Computed values

Crystal, Space group, System, Functional, Result, measured
D019 V3Sn, -, -, r2SCAN, lattice parameter along the a axis 5.619 angstrom; unit cell dimension c 4.506 angstrom; density ρ 7.319 g/cm³; average nearest-neighbor distance 2.599 angstrom; distance from tin to the closest atom in its first coordination shell 2.814 angstrom; longest Sn–neighbour distance in the first coordination sphere 2.874 angstrom, "a = 5.694, c = 4.555 Å (diffraction)"
K2NaCl3, #164, +1.5% biaxial strain in the (0001) plane, PBEsol, lattice parameter along the a axis 4.314 angstrom; unit cell dimension c 10.37 angstrom; density ρ 2.063 g/cm³; average nearest-neighbor distance 3.001 angstrom; distance from potassium to the closest atom in its first coordination shell 3.099 angstrom; longest K–neighbour distance in the first coordination sphere 3.100 angstrom, -
AgCuAl, #44, +3% uniaxial strain along [001], PBE, lattice parameter along the a axis 3.122 angstrom; b-axis length 3.122 angstrom; unit cell dimension c 9.150 angstrom; density ρ 7.387 g/cm³; average nearest-neighbor distance 2.619 angstrom; distance from copper to the closest atom in its first coordination shell 2.554 angstrom, -
KNaLi2Se2, P4mm, -, PBE, lattice parameter along the a axis 4.369 angstrom; unit cell dimension c 7.196 angstrom; density ρ 2.828 g/cm³; average nearest-neighbor distance 2.809 angstrom; distance from sodium to the closest atom in its first coordination shell 3.194 angstrom; longest Na–neighbour distance in the first coordination sphere 3.880 angstrom, -
Sn3Ge3Si2, #156, -, PBE, lattice parameter along the a axis 4.228 angstrom; unit cell dimension c 14.10 angstrom; density ρ 4.794 g/cm³; average nearest-neighbor distance 2.560 angstrom, -
SnSiO4, #5, +0.8% uniaxial strain along [010], PBEsol, lattice parameter along the a axis 5.241 angstrom; b-axis length 9.385 angstrom; unit cell dimension c 8.874 angstrom; density ρ 3.208 g/cm³; average nearest-neighbor distance 1.700 angstrom; distance from tin to the closest atom in its first coordination shell 1.917 angstrom, -
Al2AsSb, #156, -, PBE, lattice parameter along the a axis 4.216 angstrom; unit cell dimension c 6.949 angstrom; density ρ 3.891 g/cm³; average nearest-neighbor distance 2.544 angstrom; distance from aluminum to the closest atom in its first coordination shell 2.497 angstrom; longest Al–neighbour distance in the first coordination sphere 2.692 angstrom, -
SnGeO4, #14, -1% biaxial strain in the (001) plane, PBEsol, lattice parameter along the a axis 5.419 angstrom; b-axis length 4.590 angstrom; unit cell dimension c 5.512 angstrom; density ρ 6.654 g/cm³; average nearest-neighbor distance 1.913 angstrom; distance from germanium to the closest atom in its first coordination shell 1.861 angstrom, -
AlB3N4, #25, at 3 GPa, PBE+D3(BJ), lattice parameter along the a axis 2.631 angstrom; b-axis length 5.985 angstrom; unit cell dimension c 4.696 angstrom; density ρ 2.592 g/cm³; average nearest-neighbor distance 1.496 angstrom; distance from nitrogen to the closest atom in its first coordination shell 1.363 angstrom, -
YScGaN3, #44, at 10 GPa, PBEsol, lattice parameter along the a axis 3.150 angstrom; b-axis length 4.580 angstrom; unit cell dimension c 9.347 angstrom; density ρ 6.048 g/cm³; average nearest-neighbor distance 2.164 angstrom; distance from scandium to the closest atom in its first coordination shell 2.150 angstrom, -
PdNiGe2, #31, +0.5% uniaxial strain along [100], PBEsol, lattice parameter along the a axis 3.501 angstrom; b-axis length 5.562 angstrom; unit cell dimension c 5.983 angstrom; density ρ 8.848 g/cm³; average nearest-neighbor distance 2.407 angstrom; distance from germanium to the closest atom in its first coordination shell 2.399 angstrom, -
Sr2HfZrO6, P4/mmm, -, PBE, lattice parameter along the a axis 4.161 angstrom; unit cell dimension c 8.323 angstrom; density ρ 6.233 g/cm³; average nearest-neighbor distance 2.250 angstrom, -
HfSn3O8, #12, +2.4% biaxial strain in the (001) plane, PBEsol, lattice parameter along the a axis 9.795 angstrom; b-axis length 6.585 angstrom; unit cell dimension c 4.637 angstrom; density ρ 7.358 g/cm³; average nearest-neighbor distance 2.068 angstrom; distance from hafnium to the closest atom in its first coordination shell 2.081 angstrom, -
BaTiO3, #194, -, PBEsol, lattice parameter along the a axis 5.755 angstrom; unit cell dimension c 5.036 angstrom; density ρ 5.361 g/cm³; average nearest-neighbor distance 2.147 angstrom, "BaTiO3 (phase II): density 6.02 g/cm³ (calculated density, as from X-ray cell)"
Sc3In2Al3N8, #8, -, PBE, lattice parameter along the a axis 9.812 angstrom; b-axis length 4.481 angstrom; unit cell dimension c 8.875 angstrom; density ρ 5.322 g/cm³; average nearest-neighbor distance 2.093 angstrom; lattice angle β of the conventional cell 116.9 °, -
Li5Mg7Fe4, #160, -, PBE, lattice parameter along the a axis 9.167 angstrom; unit cell dimension c 11.24 angstrom, -
BaSrZr2O6, #38, -, PBE, lattice parameter along the a axis 8.406 angstrom; b-axis length 5.946 angstrom; unit cell dimension c 5.957 angstrom; density ρ 5.615 g/cm³; average nearest-neighbor distance 2.238 angstrom; distance from oxygen to the closest atom in its first coordination shell 2.075 angstrom, -
Zr2Ge2TeO, #99, at 10 GPa, PBE, lattice parameter along the a axis 3.449 angstrom; unit cell dimension c 8.787 angstrom; density ρ 7.486 g/cm³; average nearest-neighbor distance 2.575 angstrom; distance from zirconium to the closest atom in its first coordination shell 2.478 angstrom; longest Zr–neighbour distance in the first coordination sphere 2.842 angstrom, -
PbTiN2, P4/nmm, -, r2SCAN, lattice parameter along the a axis 3.889 angstrom; unit cell dimension c 7.626 angstrom; density ρ 8.150 g/cm³; average nearest-neighbor distance 2.055 angstrom, -
Li2ZrMoO4, P-6m2, -, PBEsol, lattice parameter along the a axis 2.932 angstrom; unit cell dimension c 10.50 angstrom; density ρ 5.627 g/cm³; average nearest-neighbor distance 2.061 angstrom; distance from zirconium to the closest atom in its first coordination shell 2.198 angstrom; longest Zr–neighbour distance in the first coordination sphere 2.198 angstrom, -
TaNbC, #10, +1% biaxial strain in the (001) plane, PBEsol, lattice parameter along the a axis 4.982 angstrom; b-axis length 3.133 angstrom; unit cell dimension c 5.333 angstrom; density ρ 11.40 g/cm³; average nearest-neighbor distance 2.176 angstrom; distance from carbon to the closest atom in its first coordination shell 2.175 angstrom, -
CoPt2NiGe4, #6, -1.6% uniaxial strain along [100], r2SCAN, lattice parameter along the a axis 5.334 angstrom; b-axis length 3.618 angstrom; unit cell dimension c 6.084 angstrom; density ρ 11.29 g/cm³; average nearest-neighbor distance 2.383 angstrom; distance from platinum to the closest atom in its first coordination shell 2.480 angstrom, -
Cu2InAlO4, #12, +1% uniaxial strain along [100], PBEsol, lattice parameter along the a axis 11.62 angstrom; b-axis length 3.038 angstrom; unit cell dimension c 5.397 angstrom; density ρ 5.875 g/cm³; average nearest-neighbor distance 1.893 angstrom; distance from aluminum to the closest atom in its first coordination shell 1.915 angstrom, -
La2Hf2O5Se2, I4/mmm, at 4 GPa, r2SCAN, lattice parameter along the a axis 4.018 angstrom; unit cell dimension c 24.35 angstrom; density ρ 7.371 g/cm³; average nearest-neighbor distance 2.288 angstrom; average La-site bond length (4 nearest neighbors) 2.576 angstrom, -
Sn4S5Se3, #160, -1.5% uniaxial strain along [1-100], r2SCAN, lattice parameter along the a axis 7.418 angstrom; unit cell dimension c 18.57 angstrom; density ρ 4.862 g/cm³; average nearest-neighbor distance 2.603 angstrom; distance from tin to the closest atom in its first coordination shell 2.563 angstrom; longest Sn–neighbour distance in the first coordination sphere 2.711 angstrom, -
spinel Ni3O4, -, at 8 GPa, PBEsol, lattice parameter along the a axis 7.943 angstrom; density ρ 6.365 g/cm³; average nearest-neighbor distance 1.872 angstrom; mean distance between the Ni site and its first-shell neighbors 1.896 angstrom, -
TiNbMo2N4, #8, at 3 GPa, PBEsol, lattice parameter along the a axis 10.27 angstrom; b-axis length 2.938 angstrom; unit cell dimension c 5.354 angstrom; density ρ 8.201 g/cm³; average nearest-neighbor distance 2.077 angstrom; distance from nitrogen to the closest atom in its first coordination shell 2.001 angstrom, -
GaScN2, #166, -, PBEsol, lattice parameter along the a axis 3.109 angstrom; unit cell dimension c 14.77 angstrom; density ρ 5.750 g/cm³; average nearest-neighbor distance 2.163 angstrom, -
InSbSeTe2, -, 2D sheet, PBE, lattice parameter along the a axis 4.225 angstrom; average nearest-neighbor distance 2.949 angstrom; separation of the outermost nuclei along the surface normal 6.829 angstrom; distance from antimony to the closest atom in its first coordination shell 2.992 angstrom; longest Sb–neighbour distance in the first coordination sphere 3.028 angstrom, -
BO2N, -, "2D sheet, +1% uniaxial strain in its plane, at right angles to a shortest lattice vector", PBEsol, lattice parameter along the a axis 2.334 angstrom; b-axis length 2.777 angstrom; average nearest-neighbor distance 1.433 angstrom; separation of the outermost nuclei along the surface normal 2.617 angstrom; distance from oxygen to the closest atom in its first coordination shell 1.369 angstrom; longest O–neighbour distance in the first coordination sphere 1.498 angstrom, -
ScZrGa2, #47, -, PBEsol, lattice parameter along the a axis 3.044 angstrom; b-axis length 3.925 angstrom; unit cell dimension c 6.055 angstrom; density ρ 6.326 g/cm³; average nearest-neighbor distance 2.904 angstrom; distance from scandium to the closest atom in its first coordination shell 2.899 angstrom, -
Ti4CrAs, #124, -, PBE, lattice parameter along the a axis 6.045 angstrom; unit cell dimension c 5.340 angstrom, -